Computed values

EuTl₂Sn (Cmcm, No. 63); HSE06; calculated energy gap 0.00 eV
LiSr2CoN2 (P42/mnm); HSE06; calculated energy gap 1.45 eV
Na₃PaU₂S₆ (C2/m, No. 12); r2SCAN; calculated energy gap 0.00 eV
Ag₃SnF₇ (Cm, No. 8); HSE06; calculated energy gap 2.88 eV
RbPaCl₅ (C2/c, No. 15); HSE06; calculated energy gap 3.29 eV
MnAu₄Bi (P4/mmm, No. 123); HSE06; calculated energy gap 0.00 eV
MnTi₄S₈ (P-3m1, No. 164); HSE06; calculated energy gap 0.54 eV
CrRu₃Al₂ (Cmmm, No. 65); r2SCAN; calculated energy gap 0.00 eV
Sr₄RuNbO₈ (Cmmm, No. 65); r2SCAN; calculated energy gap 0.14 eV
AcBrF₂ (Cmcm, No. 63); HSE06; calculated energy gap 6.10 eV
CaBeF₄ (I4₁/a, No. 88); HSE06; calculated energy gap 10.48 eV
K₃Pb₂NpSe₆ (C2/m, No. 12); HSE06; calculated energy gap 0.00 eV
C₉H₅N₃S (P-1, No. 2); HSE06; calculated energy gap 3.23 eV
Ba₂CaWO₆ (Fm-3m, No. 225); GW (G₀W₀@r2SCAN); calculated energy gap 4.76 eV [observed: Ba2CaWO6 (I4/m): band gap 3.6 eV (powder, diffuse reflectance)]
PrNdNb₂O₈ (I-4, No. 82); HSE06 (remark: 4f levels left out); calculated energy gap 5.67 eV
Tl₅I₄Cl (I4, No. 79); HSE06; calculated energy gap 2.69 eV
La2ZnSnSe5 (Cmc21); HSE06; calculated energy gap 0.92 eV
Ba₃SiO (Imma, No. 74); HSE06; calculated energy gap 0.33 eV [observed: Ba3SiO (orthorhombic inverse perovskite, Pnma): band gap 0.62 eV (ceramic, 300 K, diffuse reflectance)]
Ca₃CdBr₈ (R-3m, No. 166); HSE06; calculated energy gap 4.28 eV
CaGa₂(SeO₃)₄ (P-1, No. 2); HSE06; calculated energy gap 5.70 eV
Ca₂Sn (P6₃/mmc, No. 194); HSE06; calculated energy gap 0.00 eV [observed: Ca2Sn (PbCl2 type, Pnma): band gap 0.9 eV]
Rb₃CaMn₂Br₉ (P-3m1, No. 164); r2SCAN+U+rVV10; calculated energy gap 4.31 eV
HfNb2Mo3 (P4/mmm); r2SCAN; calculated energy gap 0.00 eV
FrK₂PtO₂ (Pnnm, No. 58); r2SCAN; calculated energy gap 0.31 eV
TlAgIrBr₆ (P312, No. 149); HSE06; calculated energy gap 0.00 eV
Cu₂SiSe₃ (Cmc2₁, No. 36); HSE06; calculated energy gap 1.70 eV
EuThTe₆ (Amm2, No. 38); HSE06; calculated energy gap 0.00 eV
Rb₃Na₂NpO₆ (C2/m, No. 12); HSE06; calculated energy gap 3.30 eV
Sr2MgGa2 (C2/m); r2SCAN; calculated energy gap 0.00 eV
NpAl₃ (Pm-3m, No. 221); r2SCAN; calculated energy gap 0.00 eV
C₇H₁₂N₁₂O₄S (P-1, No. 2); HSE06; calculated energy gap 3.55 eV
CaYPt₄Si₄ (P4mm, No. 99); r2SCAN; calculated energy gap 0.00 eV